DFT results

With r²SCAN, we obtain for HfTiMnNi (space group P4mm) a volume of 14 Å3/atom.
With LDA+U, we obtain for MgAu2SnSe3Te (space group Cm) a volume of 27 Å3/atom.
With r²SCAN, we obtain for NaGaGeO4 (space group I-4) a volume of 14 Å3/atom.
Calculations on SiS (space group Cmc21) (under biaxial strain of +3% in the (010) plane) with r2SCAN+D3(BJ) yield a volume of 23 Å3/atom.
With PET-OMat-S (machine-learned potential), we obtain for Sc2S3 (space group C2/m) a volume of 22 Å3/atom.
Calculations on SrCo2Ge2 (space group I4/mmm) with PBEsol yield a volume of 17 Å3/atom.
With LDA, we obtain for HgGa2Se2 (space group R-3m) a volume of 25 Å3/atom.
With PBEsol, we obtain for wurtzite ZnS (space group P63mc) (-4.5% uniaxial strain along [1-100]) a volume of 19 Å3/atom. In experiments on unstrained ZnS (P63mc), the volume is 19.81 Å³/atom (diffraction).
Calculations on LaSc2Cu (space group P4mm) with HSE06 yield a volume of 25 Å3/atom.
With SevenNet-l3i5 (machine-learned potential), we obtain for CsRbInBr5 (space group Pmmm) a volume of 43 Å3/atom.
Calculations on SrNb2S6 (space group C2/m) with r²SCAN yield a volume of 26 Å3/atom.
Calculations on CaLa2Ru (space group R-3m) with MS-PBEl yield a volume of 36 Å3/atom.
Calculations on MgCd2Zn2O5 (space group R3m) with SevenNet-l3i5 (machine-learned potential) yield a volume of 14 Å3/atom.
With Stillinger-Weber (force field), we obtain for CdHgSTe (space group R3m) (under biaxial strain of -1.2% in the (10-10) plane) a volume of 29 Å3/atom.
Calculations on MnIrCu2 (space group I4/mmm) with r²SCAN yield a volume of 13 Å3/atom.
Calculations on Cs2ZnSnTe4 (space group I-42m) with PBEsol yield a volume of 37 Å3/atom.
Calculations on CaPdAg4 (space group F-43m) (under biaxial strain of +1% in the (111) plane) with PBEsol yield a volume of 19 Å3/atom.
With PET-OMat-S (machine-learned potential), we obtain for HfV2MoO6 (space group R3) a volume of 12 Å3/atom.
Calculations on NiCu8 (space group I4/mmm) with PBEsol yield a volume of 11 Å3/atom.
Calculations on BiSb3S4Te2 (space group Cm) (-1% [010] uniaxial strain) with rVV10 yield a volume of 28 Å3/atom.
Calculations on BaAgSeF (space group P4/nmm) (+3% [100] uniaxial strain) with LDA yield a volume of 21 Å3/atom.
With MACE-MPA-0 (machine-learned potential), we obtain for A15 Mo3Ir (pressurized to 2.5 GPa) a volume of 15 Å3/atom.
Calculations on Ge3Sn6C (space group R3m) (pressurized to 6 GPa) with PET-OMAD-S (machine-learned potential) yield a volume of 25 Å3/atom.
With PBEsol, we obtain for CuAgB2S2Se2 (space group C2) (under biaxial strain of -1.6% in the (010) plane) a volume of 16 Å3/atom.